DFT results

Calculations on a Li-for-Zn substitution (Li_{Zn}) in Ni₂ZnAl₂ (space group P4/mbm) (with 25% lithium) with DFT (PBEsol) yield a N(E) within ~0.4 eV of E_F of 0.312 states/eV per atom. Calculations on an Al-for-Ti substitution (Al_{Ti}) in cubic Laves phase TiCo₂ (site fraction 1/8) with MS1 yield a N(E) within ~0.4 eV of E_F of 1.291 states/eV per atom. Calculations on Hf₂Zr₂Co₂In₅ (space group P2/m) with r²SCAN+rVV10 yield a N(E) within ~0.4 eV of E_F of 0.487 states/eV per atom. Calculations on the neutral H interstitial (Hᵢ) in BaZn₂Ga₆ (space group P4/mmm) (36 atoms/cell) with r2SCAN meta-GGA yield a N(E) within ~0.4 eV of E_F of 0.311 states/eV per atom. With vdW-DF3-opt2, we obtain for WPt₆Zn (space group P4/mmm) a N(E) within ~0.4 eV of E_F of 0.579 states/eV per atom. With vdW-DF2, we obtain for a Zn-for-Nb substitution (Zn_{Nb}) (12-fold site) in Nb₅Te₄ (space group I4/m) (site fraction 1/25) a N(E) within ~0.4 eV of E_F of 0.496 states/eV per atom. Calculations on a Bi-for-vanadium substitution (Bi_{V}) in CV₂ (space group P-3m1) (with 16.7% bismuth) with mBEEF yield a N(E) within ~0.4 eV of E_F of 0.556 states/eV per atom. Calculations on a neutral Al antisite on the Cu site (Al_{Cu}) (next to 4 Al, 6 Cu and 2 Ti) in TiCu₂Al (space group P2/m) (36 atoms/cell) with r2SCAN meta-GGA yield a N(E) within ~0.4 eV of E_F of 0.758 states/eV per atom. Calculations on Co₅Al₃ (space group Cmmm) with DFT (PBEsol) yield a N(E) within ~0.4 eV of E_F of 0.893 states/eV per atom, a spin polarization near the Fermi level of -38.67 %, a maximum spin magnetic moment on a single atom of 1.561 μ_B, an E_MCA (positive: easy axis, negative: easy plane) of 0.025 meV/atom, a MCA energy density (+ easy axis, − easy plane) of 0.362 MJ/m³ and an orbital contribution to the magnetic moment of the most magnetic element of 0.039 μ_B. With vdW-DF-cx, we obtain for Br substituting for S in 2H-NbS2 (space group P63/mmc) (2.78% Br) (remark: doubtful: the cells may differ in a second way, such as a distortion that only some of them made, so their differences needn't come from the stated change) a N(E) within ~0.4 eV of E_F of 0.650 states/eV per atom. With DFT (PBEsol), we obtain for Rh5Ni2 (space group I4/mmm) a N(E) within ~0.4 eV of E_F of 1.551 states/eV per atom, a spin polarization near the Fermi level of -9.07 % and a maximum spin magnetic moment on a single atom of 0.403 μ_B. Calculations on a Pb-for-Sb substitution (Pb_{Sb}) in Pd₆SiSb₂ (space group P31m) (site fraction 1/12) with HISS yield a N(E) within ~0.4 eV of E_F of 0.231 states/eV per atom. With HSE12s, we obtain for Cd₂SnSiAs₄ (space group I-42m) a N(E) within ~0.4 eV of E_F of 0.066 states/eV per atom. Calculations on a neutral In antisite on the Se site (In_{Se}) in In₄Sb₃Se (space group I-42m) (32 atoms/cell) with DFT (PBEsol) yield a N(E) within ~0.4 eV of E_F of 0.187 states/eV per atom. Calculations on a neutral Cr antisite on the Sn site (Cr_{Sn}) in CrPd₆Sn (space group P4/mmm) (32 atoms/cell) with DFT (PBEsol) yield a N(E) within ~0.4 eV of E_F of 1.025 states/eV per atom, a spin polarization near the Fermi level of 48.14 %, a M_tot per cell of 13.93 μ_B and a maximum spin magnetic moment on a single atom of 3.084 μ_B. With r²SCAN+SOC, we obtain for an Ag-for-Zn substitution (Ag_{Zn}) (site 2 of 3) in Ca₂Pt₃PdZn₄ (space group C222) (site fraction 1/12) a N(E) within ~0.4 eV of E_F of 0.271 states/eV per atom. With DFT (PBEsol), we obtain for Mo substituting for Ru (site 4 of 5) in Ru5Co3 (space group P3m1) (5% Mo) a N(E) within ~0.4 eV of E_F of 1.054 states/eV per atom, a spin polarization near the Fermi level of -4.77 %, a M_tot per cell of 12.94 μ_B and a maximum spin magnetic moment on a single atom of 1.416 μ_B. Calculations on Pt₂Se₃Te (space group Pm) with r²SCAN+D3(BJ) yield a N(E) within ~0.4 eV of E_F of 0.276 states/eV per atom. With DFT (PBEsol), we obtain for MgLa₂Ni₄Sb₃ (space group P-4m2) a N(E) within ~0.4 eV of E_F of 0.577 states/eV per atom. With DFT (PBEsol), we obtain for C15 CaPd2 (space group Fd-3m) a N(E) within ~0.4 eV of E_F of 0.505 states/eV per atom. Calculations on Pt₃Sn₂ (space group Cmcm) with r2SCAN meta-GGA yield a N(E) within ~0.4 eV of E_F of 0.371 states/eV per atom. Calculations on a neutral B interstitial in RhPd7 (space group Fm-3m) (32-atom cell) with LAK yield a N(E) within ~0.4 eV of E_F of 1.460 states/eV per atom. With r²SCAN+rVV10, we obtain for CuAl2-type iron digermanide a N(E) within ~0.4 eV of E_F of 0.400 states/eV per atom, a spin polarization near the Fermi level of -5.75 % and a maximum spin magnetic moment on a single atom of 2.007 μ_B. Measurements on it find an ordered moment of 1.2 μB (for Fe). Calculations on Ge substituting for O (6-fold site) in SrRuO3 (space group I4/mcm) (1 in 24) with BEEF-vdW yield a N(E) within ~0.4 eV of E_F of 0.423 states/eV per atom, a spin polarization near the Fermi level of -35.05 %, a M_tot per cell of 13.98 μ_B and a maximum spin magnetic moment on a single atom of 1.443 μ_B. With DFT (PBEsol), we obtain for Zn substituting for Si in Zr6FeSi2 (space group P31m) (1 in 6) a N(E) within ~0.4 eV of E_F of 1.058 states/eV per atom. Calculations on a Bi-for-Co substitution (Bi_{Co}) in cobalt(II) sulfide (space group P-3m1) (site fraction 1/18) with DFT (PBEsol) yield a N(E) within ~0.4 eV of E_F of 0.873 states/eV per atom, a spin polarization near the Fermi level of -0.69 % and a maximum spin magnetic moment on a single atom of 0.435 μ_B. Calculations on Zn substituting for Fe in ScCoFeGe2 (space group I-4m2) (1 in 5) with r2SCAN meta-GGA yield a N(E) within ~0.4 eV of E_F of 0.649 states/eV per atom. With HSE06 hybrid DFT, we obtain for Ta₁₄WMo (space group P4/mmm) a N(E) within ~0.4 eV of E_F of 0.995 states/eV per atom. With LDA (VWN), we obtain for a Ce-for-Zr substitution (Ce_{Zr}) in rock-salt zirconium nitride (space group Fm-3m) (site fraction 1/16) a N(E) within ~0.4 eV of E_F of 0.378 states/eV per atom. Calculations on the neutral H interstitial (Hᵢ) in germanium monosulfide (space group Amm2) (24 atoms/cell) with r2SCAN meta-GGA yield a N(E) within ~0.4 eV of E_F of 0.143 states/eV per atom. Calculations on Cu₆SnO₈ (space group Fm-3m) with HSE12s (remark: doubtful: the run may have ended in a false, metastable or unconverged electronic or spin state) yield a N(E) within ~0.4 eV of E_F of 0.330 states/eV per atom. Calculations on a neutral N vacancy (V_{N}) in Ti₃AlN₂ MAX phase (48 atoms/cell) with DFT (PBEsol) yield a N(E) within ~0.4 eV of E_F of 0.471 states/eV per atom.